| formula | space group | case | functional | remark | result | experimental value |
|---|---|---|---|---|---|---|
| Ra$_2$ScRh$_3$ | Immm | - | DFT (r2SCAN) | - | net spin moment 0.0 μB per atom | - |
| SI$_2$O$_6$ (iodosyl sulfate) | C2/c | - | r2SCAN+rVV10 | - | volume 16 Å3/atom | - |
| beta-antimony trioxide | - | - | DFT (r2SCAN) | - | net spin moment 0.0 μB per atom | - |
| LiCuNb$_2$S$_4$ | R$\bar{3}$m | - | DFT (r2SCAN) | - | volume 17 Å3/atom | - |
| Mg$_2$SiS$_4$ | Fd$\bar{3}$m | - | hybrid DFT (HSE06) | - | calculated E$_g$ (direct) 2.25 eV | - |
| YBeGe | P6$_3$/mmc | - | r2SCAN+rVV10 | - | ρ 5.29 g/cm3; decomposition energy ΔE$_d$ (compound minus competing phases) -68 meV per atom; crystal binding energy relative to isolated atoms 4.87 eV per atom; N(E$_F$) 0.39 per eV per atom | - |
| AcRhGe | Pnma | (101) surface | DFT (r2SCAN) | - | workfunction 2.2 eV | - |
| 10 um, 5E16/cm3 doped 3C-C drift region | - | - | VASP (PBE) | - | V$_{BD}$ 425 V; peak electric field at breakdown 3.65 MV/cm; hole-initiated impact ionisation threshold (E$_{th}$,h) 6.28 eV | - |
| ScRh (B$_2$) under conditions of rhodium richness 0.03 | - | - | Our DFT code (PBE, five facets) | - | share of {100} facets 38.4 %; average WF 3.17 eV; average surface stress σ$_s$ 1.14 N/m | - |
| TaOF2 | Cmmm | - | HSE06+D3 | - | calculated E$_g$ (direct) 1.24 eV; ρ 6.20 g/cm3; decomposition energy ΔE$_d$ (compound minus competing phases) 197 meV per atom | - |
| Gd$_2$Ir$_6$C | Fm$\bar{3}$m | - | DFT (r2SCAN) | the magnetic order is undecided | net spin moment 0.0 μB per atom | - |
| rock-salt scandium antimonide | - | - | BEEF-vdW | - | ρ 5.35 g/cm3; N(E$_F$) 0.18 per eV per atom | - |
| SrBe$_2$N$_2$ | I4/mcm | - | DFT (r2SCAN) | - | ΔH$_f$ -1.2 eV per atom | - |
| Ca$_3$PI$_3$ | Pm$\bar{3}$m | - | r2SCAN+rVV10 | - | volume 33 Å3/atom | Ca3PI3 (I4132): volume = 33.35 Å³/atom (diffraction) |
| Ac$_2$MgThO$_6$ | P4/mmm | - | DFT (r2SCAN) | - | calculated bandgap energy 2.9 eV | - |
| Pd$_{11}$Tl$_5$ | I4/mmm | - | DFT (r2SCAN) | - | net spin moment 0.0 μB per atom | - |